Q: What does r2SCAN+SOC give for Rh3AgCu2Al2 intermetallic (#47) (+1.6% [010] uniaxial strain)?
A: The volume per atom is 13 A^3/atom.

Q: What does GGA-PBEsol give for P1 Sn1 Ti2 (#194) (remark: without LO-TO splitting)?
A: The highest phonon wavenumber at q = 0 (without LO–TO splitting) is 431 1/cm.

Task: estimate the GW (G0W0@HSE06) result for CuPN2 (I-42d) (-0.8% biaxial strain in the (100) plane).
Answer: calculated energy gap 3.4 eV

Task: estimate the r²SCAN result for iron gallium silicide (Fe4Ga3Si) (#229).
Answer: volume per atom 12 A^3/atom

Q: What does TM give for AlGaTe2 (Cm) (+3% biaxial strain in the (001) plane, other dimensions held) (remark: doubtful)?
A: The electron band mass is 0.14 mₑ.

Q: What does GGA-PBEsol give for FeCo4Zn2Sn intermetallic (#123)?
A: The elastic stiffness coefficient c44 is 131.5 GPa, the ν_VRH is 0.326, the aggregate compressional wave velocity VP is 5.546 km/s, the aggregate shear-wave velocity VS is 2.821 km/s and the Debye temperature (elastic) is 411.4 K.

Q: What does r²SCAN give for Zn8AlGa intermetallic (#12) (-0.5% (001) biaxial strain)?
A: The volume per atom is 15 A^3/atom.

Task: estimate the PET-OMat-S (machine-learned potential) result for Nb4CoP (P4/mcc).
Answer: volume per atom 16 A^3/atom
Measurements on it find a volume of 15.58 Å³/atom (diffraction).

Q: What does LDA+U give for C14H20MnN2S10 (#2)?
A: The hole effective mass (harmonic mean over directions) is 1.537 mₑ and the maximum local spin moment is 4.389 μB.

Task: estimate the MACE-MPA-0+D3(BJ) (machine-learned potential) result for LiLuNiPb intermetallic (#216) (+1.5% (001) biaxial strain).
Answer: E_strain 4.046 meV/atom and half-trace of the in-plane stress tensor (compression negative) 2.529 GPa

Task: estimate the PET-OMat-S (machine-learned potential) result for terbium platinum arsenide (TbPtAs) (#216).
Answer: E_f -1.1 eV/atom

Q: What does GGA-PBEsol give for tungsten molybdenum oxide (WMo3O8) (#71)?
A: The calculated energy gap is 0.0 eV.